Calculated properties

r²SCAN predicts that TlCuF3 (I4/mcm) has an average volume per atom of 14.4 Å3/atom.
r²SCAN predicts that NiV3Sb4 (Cmcm) has an energy of the lowest non-altermagnetic order relative to the lowest altermagnetic order of 164.1 meV per magnetic atom, a mean altermagnetic band splitting of 0.032 eV, a max. AM spin splitting of 0.43 eV and a maximum spin polarization of the current over all directions of 8 %.
r²SCAN+rVV10 predicts that delafossite CuYO2 (R-3m) has a heat of formation of -2.61 eV per atom.
In experiments on BiSrO2Cl (Cmcm), the band gap is 3.5 eV (powder). HSE06 predicts that BiSrO2Cl (Cmcm) has a theoretical electronic band gap of 4.50 eV.
r²SCAN gives CrMn3O6 (Ia-3) a magnetization M of 0.00 μ_B/atom.
r²SCAN predicts that NaTl-type CdLi (Fd-3m) has a ρ_calc of 5.34 g cm⁻³, an atomization energy per atom of 1.59 eV per atom and a total DOS at the Fermi energy of 0.31 per eV per atom.
As measured, TlCl (Pm-3m) has a smallest direct gap of 3.42 eV. r²SCAN+rVV10 gives TlCl (P63/mmc) a theoretical direct band gap of 3.68 eV.
HSE06 predicts that Ra3Cd2O3S2 (R3m) has a theoretical electronic band gap of 2.60 eV.
HSEsol gives Bi2NaCsO4 (C2) a heat of formation of -1.25 eV per atom.
HSE06 gives Al3NaP2Se2 (P-4m2) a theoretical direct band gap of 2.61 eV.
r²SCAN+rVV10 predicts that Fe2CdSe4 (P222) has a magnetization M of 0.00 μ_B/atom.
optB86b-vdW gives SnGa2Cl8 (C2/m) a magnetization M of 0.00 μ_B/atom.
r²SCAN gives Sr7S2Br10 (Pm) a ρ_calc of 4.26 g cm⁻³ and an atomization energy per atom of 4.04 eV per atom.
r²SCAN+U gives MoVTlCl6 (P3m1) a ρ_calc of 3.55 g cm⁻³ and a formation energy with respect to competing phases of 21 meV/atom.
r²SCAN predicts that CoWGe (Pnma) has a ρ_calc of 13.20 g cm⁻³, a formation energy with respect to competing phases of 168 meV/atom, an atomization energy per atom of 5.43 eV per atom and a total DOS at the Fermi energy of 0.60 per eV per atom.
HSE06 gives CsTlOF2 (C2/m) a magnetization M of 0.00 μ_B/atom.
r²SCAN linear response gives Co3Fe4AlO12 (R3c) an energy width of the spin-wave dispersion from a linear-response (LR) calculation of 98 meV, a θCW (linear response) of -721 K and a spin-wave velocity vsw from linear-response theory of 28.0 km/s.
Measurements on GaNaO2 (Pna21) find a density of 3.91 g/cm³ (β-NaFeO2 type). r²SCAN predicts that beta-GaNaO2 has a ρ_calc of 3.95 g cm⁻³, a formation energy with respect to competing phases of -118 meV/atom and an atomization energy per atom of 4.46 eV per atom.
GW (G0W0@r²SCAN) gives NaBF4 (I-42m) a theoretical electronic band gap of 13.81 eV.
r²SCANh predicts that K3LiN4O12 (R3m) (no spin) has a theoretical electronic band gap of 4.63 eV.
r²SCAN predicts that Ti2LiS4 (P-3m1) has a heat of formation of -1.58 eV per atom.
r²SCAN gives CoMnSe4 (P2/m) a heat of formation of -0.42 eV per atom.
HSE06 predicts that HfBiO3F (P4/nmm) has an average volume per atom of 12.6 Å3/atom.
PBE gives ScNi2Al5 (Immm) a ρ_calc of 3.90 g cm⁻³, a formation energy with respect to competing phases of 87 meV/atom, an atomization energy per atom of 4.34 eV per atom and a total DOS at the Fermi energy of 0.33 per eV per atom.